Calculated properties

C4H9N5 in C2/c, -0.5% biaxial strain in the (001) plane
functional: optB88-vdW
computed smallest valence-to-conduction band gap at the same k-point: 4.946 eV

cubic CsPbBr3 in Pm-3m
functional: HSE06 hybrid DFT
computed smallest valence-to-conduction band gap at the same k-point: 2.308 eV
total-energy difference E − E_Pnma: 12.39 meV per atom

Y3InS6 in Cmc21, on the lattice of Bi3InS6
functional: HSEsol
computed smallest valence-to-conduction band gap at the same k-point: 3.283 eV

In2Al5P3As4 in R3m
functional: M06-2X
computed smallest valence-to-conduction band gap at the same k-point: 4.106 eV

C2H6Cl5SeTa in Cmc21, +2% biaxial strain in the (001) plane
functional: r2SCANh
computed smallest valence-to-conduction band gap at the same k-point: 3.278 eV

Ga2TeSe in P6_3mc
functional: HSE06@PBE
computed smallest valence-to-conduction band gap at the same k-point: 1.070 eV
expt.: GaTe0.5Se0.5 (alloy, monoclinic, C2/m): band gap 1.8 eV (nanostructure, photoluminescence)

HgSiCl6 in R-3
functional: r2SCAN-L
computed smallest valence-to-conduction band gap at the same k-point: 1.957 eV

C5H10N10O2 in P-1, at a pressure of 1 GPa
functional: DD-RSH-CAM
computed smallest valence-to-conduction band gap at the same k-point: 7.031 eV